ordered ScCuGe0.5Sn0.5 (P3m1); PBEsol; heat of formation: -0.63 eV/atom
ReNi8 (I4/mmm); optB86b-vdW+SOC; computed energy band gap: 0.00 eV
cadmium thiogallate (P-42m); N12; conduction-band effective mass: 0.23 m0 [expt.: CdGa2S4 (I-4): electron mass 0.19 m_e (single crystal, in the basal plane, 10 K, analysis of measured exciton spectra)]
beta-copper mercury iodide (I-42m), uniaxial [001] strain of +3%, laterally clamped; r2SCAN (remark: without LO-TO splitting); highest-frequency Γ mode without LO–TO splitting: 133 1/cm
Ba4N2HI (R-3m); PBE0+SOC; frequency of the lowest Γ-point optical mode (negative values denote imaginary frequencies): 24.72 1/cm
Ti2HfN3 (Immm), on the lattice of Ti2NbN3; HSE06; computed energy band gap: 0.00 eV
K2CaH3F (Immm); PBEsol; reciprocal of the direction-averaged inverse hole effective mass: 1.551 m0; G_VRH: 16.55 GPa; Hill-averaged Young's modulus: 40.71 GPa; νH: 0.230; longitudinal wave velocity of the polycrystalline aggregate: 5.188 km/s
Be3ZnS2Se2 (R3m); r2SCAN; conduction-band effective mass: 0.38 m0